{"formula": "Sn2VS3Se3", "sg": "R3", "case": "+2.4% biaxial strain in the (0001) plane", "xc": "r2SCAN+D3(BJ)", "lattice constant a [Å]": 6.562, "lattice constant c [Å]": 17.11, "density [g/cm³]": 4.852, "mean distance to the nearest neighbour [Å]": 2.487, "shortest distance from Se to its first shell of neighbours [Å]": 2.657, "longest distance from Se to its first shell of neighbours [Å]": 2.674}
{"formula": "GaBP2", "sg": "P-4m2", "case": "-0.5% uniaxial strain along [001]", "xc": "DFT (r2SCAN)", "lattice constant a [Å]": 3.493, "lattice constant c [Å]": 5.118, "density [g/cm³]": 3.790, "mean distance to the nearest neighbour [Å]": 2.112, "shortest distance from Ga to its first shell of neighbours [Å]": 2.289, "longest distance from Ga to its first shell of neighbours [Å]": 2.289}
{"formula": "chromium diarsenide (CrAs2)", "sg": "P6_3/mmc", "xc": "DFT (r2SCAN)", "lattice constant a [Å]": 3.365, "lattice constant c [Å]": 10.52, "density [g/cm³]": 6.498, "mean distance to the nearest neighbour [Å]": 2.404}
{"formula": "Ga2BP3", "sg": "P3m1", "case": "+1.2% uniaxial strain along [0001]", "xc": "DFT (r2SCAN)", "lattice constant a [Å]": 3.639, "lattice constant c [Å]": 9.139, "density [g/cm³]": 3.852, "mean distance to the nearest neighbour [Å]": 2.168, "shortest distance from P to its first shell of neighbours [Å]": 1.972, "longest distance from P to its first shell of neighbours [Å]": 2.370}
{"formula": "NbSr2O4", "sg": "I4/mmm", "case": "+2% uniaxial strain along [110]", "xc": "DFT (r2SCAN)", "lattice constant a [Å]": 4.033, "lattice constant c [Å]": 12.64, "density [g/cm³]": 5.367, "mean distance to the nearest neighbour [Å]": 2.144, "shortest distance from Sr to its first shell of neighbours [Å]": 2.417, "longest distance from Sr to its first shell of neighbours [Å]": 2.417}
{"formula": "In3Zn3Pt2PdZr3", "sg": "Imm2", "case": "at 20 GPa", "xc": "DFT (r2SCAN)", "lattice constant a [Å]": 4.483, "lattice constant b [Å]": 13.45, "lattice constant c [Å]": 6.348, "density [g/cm³]": 11.38, "mean distance to the nearest neighbour [Å]": 2.730, "shortest distance from Zn to its first shell of neighbours [Å]": 2.715}
{"formula": "Ca3BaSe4", "sg": "P4/mmm", "case": "at 4 GPa", "xc": "DFT (r2SCAN)", "lattice constant a [Å]": 4.265, "lattice constant c [Å]": 11.94, "density [g/cm³]": 4.386, "mean distance to the nearest neighbour [Å]": 2.904, "shortest distance from Ba to its first shell of neighbours [Å]": 3.016, "longest distance from Ba to its first shell of neighbours [Å]": 3.128}
{"formula": "VCu2LiSe4", "sg": "P-42m", "xc": "hybrid DFT (HSE06)", "lattice constant a [Å]": 5.627, "lattice constant c [Å]": 6.243, "density [g/cm³]": 4.207, "mean distance to the nearest neighbour [Å]": 2.363, "mean distance from Se to its 4 nearest neighbours [Å]": 2.423}
{"formula": "Ga4Sb3P", "sg": "P-43m", "case": "-1.5% uniaxial strain along [111]", "xc": "DFT (r2SCAN)", "lattice constant a [Å]": 5.944, "density [g/cm³]": 5.340, "mean distance to the nearest neighbour [Å]": 2.497, "shortest distance from Sb to its first shell of neighbours [Å]": 2.611, "longest distance from Sb to its first shell of neighbours [Å]": 2.630, "mean transverse strain [%]": 0.289}
{"formula": "Cu2CdGeSSe3", "sg": "Cm", "xc": "DFT (r2SCAN)", "lattice constant a [Å]": 8.055, "lattice constant b [Å]": 8.075, "lattice constant c [Å]": 6.760, "density [g/cm³]": 5.430, "mean distance to the nearest neighbour [Å]": 2.355, "β of the conventional cell [°]": 126.1}
{"formula": "Rh4VTa3", "sg": "I4/mmm", "xc": "DFT (r2SCAN)", "lattice constant a [Å]": 5.648, "lattice constant c [Å]": 7.575, "density [g/cm³]": 13.82, "mean distance to the nearest neighbour [Å]": 2.752}
{"formula": "MgCd3S2Se2", "sg": "R3m", "xc": "DFT (r2SCAN)", "lattice constant a [Å]": 3.900, "lattice constant c [Å]": 38.26, "density [g/cm³]": 5.769, "mean distance to the nearest neighbour [Å]": 2.737}
{"formula": "Mo2STe3", "sg": "P-3m1", "case": "-2% biaxial strain in the (0001) plane", "xc": "r2SCAN+rVV10", "lattice constant a [Å]": 3.375, "lattice constant c [Å]": 27.86, "density [g/cm³]": 7.330, "mean distance to the nearest neighbour [Å]": 2.610, "shortest distance from S to its first shell of neighbours [Å]": 2.436, "longest distance from S to its first shell of neighbours [Å]": 2.436}
{"formula": "Cd4SbAsI2", "sg": "I-4", "xc": "hybrid DFT (HSE06)", "lattice constant a [Å]": 6.602, "lattice constant c [Å]": 13.38, "density [g/cm³]": 5.125, "mean distance to the nearest neighbour [Å]": 2.734}
{"formula": "MoP", "sg": "P-6m2", "case": "+2% biaxial strain in the (11-20) plane", "xc": "DFT (r2SCAN)", "lattice constant a [Å]": 3.274, "lattice constant c [Å]": 3.243, "density [g/cm³]": 7.125, "mean distance to the nearest neighbour [Å]": 2.472, "shortest distance from P to its first shell of neighbours [Å]": 2.472, "longest distance from P to its first shell of neighbours [Å]": 2.491, "experiment": "unstrained MoP (hP2, P-6m2): a = 3.23 Å; unstrained MoP (hexagonal, P-6m2): density 7.34 g/cm³ (298 K)"}
{"formula": "Zn2CdMgSe2S2", "sg": "C2", "xc": "hybrid DFT (HSE06)", "lattice constant a [Å]": 12.88, "lattice constant b [Å]": 5.709, "lattice constant c [Å]": 5.718, "density [g/cm³]": 4.313, "mean distance to the nearest neighbour [Å]": 2.430, "β of the conventional cell [°]": 116.3}
{"formula": "dicalcium cuprate (Ca2CuO3)", "sg": "Immm", "case": "+2% biaxial strain in the (100) plane", "xc": "DFT (r2SCAN)", "lattice constant a [Å]": 3.221, "lattice constant b [Å]": 3.860, "lattice constant c [Å]": 12.34, "density [g/cm³]": 4.149, "mean distance to the nearest neighbour [Å]": 2.088, "shortest distance from Ca to its first shell of neighbours [Å]": 2.378, "experiment": "Ca2CuO3 (Immm): a = 3.259, b = 3.779, c = 12.239 Å (diffraction, on the paper's own axes); unstrained Ca2CuO3 (Immm): density 4.21 g/cm³ (single crystal, X-ray density)"}
{"formula": "In3AlP3Sb", "sg": "Pm", "xc": "DFT (r2SCAN)", "lattice constant a [Å]": 5.945, "lattice constant b [Å]": 4.197, "lattice constant c [Å]": 8.458, "density [g/cm³]": 4.612, "mean distance to the nearest neighbour [Å]": 2.508, "β of the conventional cell [°]": 90.29}
{"formula": "BiCa2Sb2", "sg": "Immm", "case": "+1.2% biaxial strain in the (100) plane", "xc": "DFT (r2SCAN)", "lattice constant a [Å]": 4.320, "lattice constant b [Å]": 7.855, "lattice constant c [Å]": 9.102, "density [g/cm³]": 5.727, "mean distance to the nearest neighbour [Å]": 3.226, "shortest distance from Sb to its first shell of neighbours [Å]": 3.129}
{"formula": "AuLiP2", "sg": "Cm", "xc": "DFT (PBEsol)", "lattice constant a [Å]": 10.46, "lattice constant b [Å]": 3.219, "lattice constant c [Å]": 4.640, "density [g/cm³]": 6.098, "mean distance to the nearest neighbour [Å]": 2.314, "β of the conventional cell [°]": 112.0}
{"formula": "TiRh4Al3", "sg": "P4/mmm", "xc": "DFT (r2SCAN)", "lattice constant a [Å]": 4.249, "lattice constant c [Å]": 6.030, "density [g/cm³]": 8.242, "mean distance to the nearest neighbour [Å]": 2.600}
{"formula": "Ga2Al2As2PSb", "sg": "P2", "xc": "DFT (r2SCAN)", "lattice constant a [Å]": 5.741, "lattice constant b [Å]": 5.741, "lattice constant c [Å]": 5.747, "density [g/cm³]": 4.348, "mean distance to the nearest neighbour [Å]": 2.449, "β of the conventional cell [°]": 90.03}
{"formula": "SnGeSTe", "sg": "Pm", "xc": "DFT (PBEsol)", "lattice constant a [Å]": 4.556, "lattice constant b [Å]": 4.065, "lattice constant c [Å]": 5.847, "density [g/cm³]": 5.388, "mean distance to the nearest neighbour [Å]": 2.674, "β of the conventional cell [°]": 92.77}
{"formula": "MoN2F4", "sg": "P-1", "case": "-0.8% uniaxial strain along [100]", "xc": "r2SCAN+rVV10", "lattice constant a [Å]": 3.237, "lattice constant b [Å]": 4.496, "lattice constant c [Å]": 7.574, "density [g/cm³]": 3.038, "mean distance to the nearest neighbour [Å]": 1.685, "shortest distance from F to its first shell of neighbours [Å]": 1.875}